Computed values

With SCAN+rVV10, we obtain for orthorhombic CsNaMgPb (Ama2, orthorhombic) (remark: doubtful: it includes the strain energy of another functional's geometry) a formation energy per atom of -0.2 eV/atom.

With OFR2, we obtain for triclinic C₁₂H₁₀Br₂CdN₂O₄ (P-1, triclinic) (remark: doubtful: it includes the strain energy of another functional's geometry) a formation energy per atom of -0.4 eV/atom.

Calculations on Ta3MoCo2Cu2 (P4mm) with SevenNet-l3i5 (machine-learned potential) yield a formation energy per atom of 0.0 eV/atom.

With BLYP, we obtain for rhombohedral H₄MnAs₃NS₆ (R3, rhombohedral) ((0001) biaxial strain, ε_∥ = +2.25%, ε_⊥ = 0) a calculated electronic band gap of 1.4 eV. Experimentally, unstrained H4MnAs3NS6 (R3) has a band gap of 2.08 eV (optical absorption edge).

With r2SCAN meta-GGA, we obtain for monoclinic Pb₂SrCaSe₄ (P2/m, monoclinic) a calculated electronic band gap of 1.8 eV.

With MACE-MPA-0 (machine-learned potential), we obtain for HgCd5S4Te2 (P3m1) a formation energy per atom of -0.5 eV/atom.

With rev-vdW-DF2, we obtain for rhombohedral SrBr₂ (R-3m, rhombohedral) a Hill-averaged shear modulus G_H of 6.90 GPa, a VRH-averaged elastic modulus E of 17.91 GPa, a stiffness matrix element C11 of 32.46 GPa, a stiffness matrix element C12 of 11.85 GPa and a stiffness matrix element C13 of 11.10 GPa.

With r2SCAN meta-GGA, we obtain for orthorhombic NiPd₃ (Cmmm, orthorhombic) an atomic volume of 14 A^3/atom.

With DFT (PBEsol), we obtain for Ba2Cd2AsSbF2 (P4mm) a D_calc of 6.409 g/cm3, an average nearest-neighbor distance ⟨d_NN⟩ of 2.726 angstrom, a unit-cell parameter a of 4.466 angstrom, a unit-cell parameter c of 9.536 angstrom and a ⟨d_NN⟩ (Cd site, 8-fold coordination) of 3.000 angstrom.

With SOGGA, we obtain for orthorhombic Ga₅Al₂N₇ (Imm2, orthorhombic) (43% unlike-species pairs, Imm2 ordering) (remark: doubtful: it includes the strain energy of another functional's geometry) a configurational energy relative to the ordered Imm2 structure containing 29% unlike pairs of -0.478 meV atom⁻¹.

Calculations on InSbF6 (C2/m) (-1.5% uniaxial strain along [100]) with r2SCAN meta-GGA yield a calculated lowest direct bandgap of 3.906 eV.

Calculations on monoclinic LaCoNiGa₅ (C2/m, monoclinic) with r2SCAN meta-GGA yield a D(E) averaged from about 0.4 eV below to about 0.4 eV above E_F of 0.382 states/eV per atom and a relative energy E_rel (reference: Imm2 ordering) of -2.420 meV atom⁻¹.